At the HSE06+D3(BJ) level, YHBr2 [P63/mmc] shows an enthalpy of formation of -1.9 eV/atom. At the MACE-MPA-0 (machine-learned potential) level, B2 CuPd shows an enthalpy of formation of -0.1 eV/atom. In the lab, CuPd (Pm-3m) shows a formation enthalpy of -25.3 kJ/mol. At the optB88-vdW level, monoclinic GaNbO$_4$ (gallium niobate) [#13] (remark: doubtful: it includes the strain energy of another functional's geometry) shows an enthalpy of formation of -2.6 eV/atom. According to PBEsol, cubic Mg-Pd-Cu-Ga compound MgPdCuGa [#216] has an enthalpy of formation of -0.4 eV/atom. According to PET-OMAD-S (machine-learned potential), orthorhombic indium gallium aluminum antimonide In$_2$Ga$_2$AlSb$_5$ [#44] has an enthalpy of formation of -0.1 eV/atom. At the PBEsol level, orthorhombic SO$_2$ (sulfur dioxide) [#40] shows an enthalpy of formation of -1.0 eV/atom. At the LDA level, HfMo5Ge2 [P-4m2] shows an enthalpy of formation of -0.3 eV/atom. At the PET-MAD-S 1.6 (machine-learned potential) level, cubic scandium aluminum fluoride ScAlF$_6$ [#225] shows an enthalpy of formation of -4.1 eV/atom. According to HSE06+D3(BJ), monoclinic NbTe$_3$Se$_8$ [#12] has an enthalpy of formation of -0.2 eV/atom. At the r²SCAN+rVV10 level, orthorhombic PbPtSeTe [#38] shows an enthalpy of formation of -0.2 eV/atom. According to TPSS, LaW2Al4 [I4/mmm] has an enthalpy of formation of -0.2 eV/atom. According to MACE-MPA-0+D3(BJ) (machine-learned potential), orthorhombic cesium titanium selenide Cs$_2$TiSe$_3$ [#63] has an enthalpy of formation of -1.3 eV/atom. At the SevenNet-0+D3(BJ) (machine-learned potential) level, orthorhombic zinc cadmium oxide Zn$_2$CdO$_3$ [#36] shows an enthalpy of formation of -1.3 eV/atom. According to r2SCAN, CsRbS [R-3m] has an enthalpy of formation of -1.2 eV/atom. At the HSE06 level, monoclinic chromium silver selenide CrAgSe$_4$ [#10] shows an enthalpy of formation of -0.3 eV/atom. At the LDA level, tetragonal titanium niobium antimonide Ti$_2$NbSb [#123] shows an enthalpy of formation of -0.4 eV/atom.